[r²SCAN+rVV10] rock-salt lead selenide (space group Fm3̄m): volume = 28.8 Å3/atom; vs observed: volume 28.71 Å³/atom (diffraction)